How well do first-principles methods describe Sn3(PO4)2 (P21/c)?

Volume: measured: 16.85 Å³/atom (diffraction) | calculated: DFT-r2SCAN 17.3 Å³/atom; r2SCAN+rVV10 15.57 Å³/atom